[DFT (PBEsol)] B1 lanthanum monophosphide: volume per atom = 26.7 A^3/atom; vs measured: volume = 27.18 Å³/atom (diffraction)
[GAM] HfRhNiCu (No. 47), biaxial ε_∥ = -0.8%, (001) plane: volume per atom = 14.3 A^3/atom
[PET-OMat-S (machine-learned potential)] LaPd2SbAs (No. 63): volume per atom = 21.8 A^3/atom
[HSE06 hybrid DFT] CaGe (No. 63): volume per atom = 24.9 A^3/atom
[r²SCAN-L] Sc4AgAl3 (No. 139): volume per atom = 19.4 A^3/atom
[vdW-DF-C09] Sc3Pt2In (No. 123): volume per atom = 18.8 A^3/atom
[r2SCAN meta-GGA] Sc2GaAlN4 (No. 10): volume per atom = 10.1 A^3/atom
[EAM (force field)] NiAlCu2 (No. 119): volume per atom = 12.9 A^3/atom
[rVV10] TeO2 (tellurium(IV) oxide) (No. 41): volume per atom = 14.7 A^3/atom; vs measured: TeO2 (P41212): volume = 14.66 Å³/atom (diffraction)
[EAM (force field)] TaMo2 (No. 63): volume per atom = 16.3 A^3/atom
[r2SCAN meta-GGA] Ca4AsP11 (No. 1), biaxial ε_∥ = -2%, (100) plane: volume per atom = 21.8 A^3/atom
[r2SCAN meta-GGA] BaCaZn2Cd2 (No. 164): volume per atom = 27.3 A^3/atom
[HISS] cubic calcium metagermanate perovskite (No. 221): volume per atom = 10.2 A^3/atom; vs measured: CaGeO3 (Pnma): volume = 10.32 Å³/atom (diffraction)
[BEEF-vdW] Rb2CdZnBi2 (No. 187): volume per atom = 41.6 A^3/atom
[r2SCAN meta-GGA] Si7C (Pm): volume per atom = 17.3 A^3/atom
[r2SCAN meta-GGA] Na2PbSnCl6 (R3), -2% uniaxial strain along [0001]: volume per atom = 28.4 A^3/atom
[r2SCAN meta-GGA] La4Y4BiSb3 (I4mm): volume per atom = 31.8 A^3/atom
[r2SCAN meta-GGA] Al3BN2P2 (No. 6): volume per atom = 13.1 A^3/atom
[r²SCAN+rVV10] CaRuO4 (No. 88), biaxial ε_∥ = -1%, (001) plane: volume per atom = 12.5 A^3/atom
[N12] IrCo3GeSi3 (No. 146): volume per atom = 11.7 A^3/atom
[DFT-LDA] MgGeAsP (I212121): volume per atom = 22.7 A^3/atom
[r2SCAN meta-GGA] ZrWV2 (No. 225): volume per atom = 15.9 A^3/atom
[DFT-LDA] In2AlGaB2N6 (No. 1): volume per atom = 10.8 A^3/atom
[DFT (PBEsol)] ZnIn4As4S (No. 160): volume per atom = 26.6 A^3/atom